Computed values

We ran DFT (PBE) on a La2CdSnO6(001) slab (No. 14) (9.0 Å film) and found that its theoretical electronic band gap is 2.0 eV. We ran DFT (PBEsol) on rutile-type tungsten dioxide and found that its formation enthalpy is -2.0 eV atom⁻¹. In experiments on WO2 (P21/c), the formation enthalpy is -589.6 kJ/mol (298 K, Kubaschewski thermochemical tables). When a sheet of CrI2 (Cmc21) (2 layers) is calculated with DFT-LDA (remark: doubtful), the total magnetic moment per atom is 1.3 μ_B/atom. We ran DFT (PBEsol) on HfWN2O2 (Pc) and found that its bulk modulus B_0 is 238 GPa. We ran SevenNet-l3i5 (machine-learned potential) on neutral N_i in rock-salt scandium nitride (No. 225) (32-atom cell, Sc-rich) and found that its defect formation energy is 7.3 eV. When ε-tantalum nitride (No. 189) is calculated with DFT (PBE), the volume is 12 Å³/atom. When TaN (P-62m) is measured, the volume is 11.34 Å³/atom (diffraction). We ran WC on a Li2TaNbO6(11-20) slab (No. 148) (10.4 Å film) (remark: doubtful: it includes the strain energy of another functional's geometry) and found that its surface energy σ is 1.0 J m⁻². We ran DFT (PBE) on As_S (site 5 of 5) in Mg2Zn4S5Se (No. 156) (1 in 15) and found that its net spin magnetic moment per cell is 1 Bohr magnetons and its maximum local spin moment is 0.300 Bohr magnetons. When neutral V_Al in Al2AsPO8 (No. 82) (24-atom cell) is calculated with RPBE, the net spin magnetic moment per cell is 3 Bohr magnetons and the maximum local spin moment is 0.451 Bohr magnetons. We ran DFT-LDA on a sheet of Zr2S2SeTe (No. 6) (2 layers) (remark: doubtful) and found that its density of electronic states g(E) within roughly 0.2 eV on either side of the Fermi level is 0.139 states/eV per atom. We ran DFT (PBEsol) on a GaVS4(110) slab (No. 63) (5.6 Å film) and found that its IP is 4.7 eV. We ran DFT (PBEsol) on defect chalcopyrite cadmium aluminum selenide and found that its formation enthalpy is -0.8 eV atom⁻¹. When a neutral W vacancy in ZnWO4 (P2/c) (24-atom cell) is calculated with DFT (PBEsol), the net spin magnetic moment per cell is 6 Bohr magnetons. We ran r2SCAN+D3(BJ) on Na3BSeS2 (No. 15) (remark: doubtful) and found that its hole effective mass m_h* harmonically averaged over directions is 1.643 m₀. When the (11-20) surface of HfZrNbN3 (P3m1) (6.3 Å film) is calculated with r2SCAN meta-GGA, the surface energy σ is 2.6 J m⁻². We ran r2SCAN meta-GGA on the (110) surface of TiTaSi4 (F222) (4.1 Å film) (remark: doubtful) and found that its density of electronic states g(E) within roughly 0.2 eV on either side of the Fermi level is 0.626 states/eV per atom. When a neutral N vacancy (site 4 of 4) in Ge3N4 (P31c) (28-atom cell, Ge-rich) is calculated with DFT (PBEsol), the defect formation energy is 2.7 eV. When Ge_Sb in CsHgSb (No. 194) (1 in 8) is calculated with DFT (PBEsol), the substitution energy is 1.0 eV. When a corundum-type indium oxide(0001) slab (No. 167) (9.8 Å film) is calculated with MACE-MPA-0 (machine-learned potential), the surface energy σ is 1.1 J m⁻². We ran rev-vdW-DF2 on a sheet of CdPSe3 (R-3) (1 layer) and found that its hole effective mass m_h* harmonically averaged over directions is 0.523 m₀. We ran r2SCAN meta-GGA on a (110) film of ordered Sc0.5In0.5N (about 9 Å thick ({100} on the underlying cubic axes)) and found that its conduction band minimum below the vacuum level is 3.4 eV. We ran DFT (PBE) on vanadium incorporated on the Zr sublattice in tetragonal zirconia (1 in 8) and found that its cell length a is 3.613 Å, its length of lattice vector c is 5.185 Å, its avg. dopant–NN distance (4 neighbors) is 1.861 Å and its volume change per atom is -2.329 %. When TaWSi4 (No. 65) is calculated with DFT (PBE) (remark: doubtful: it includes the strain energy of another functional's geometry), the formation enthalpy is -0.4 eV atom⁻¹. We ran PBE+D3(BJ) on BiSbTe3 (P21/m) and found that its formation enthalpy is -0.2 eV atom⁻¹.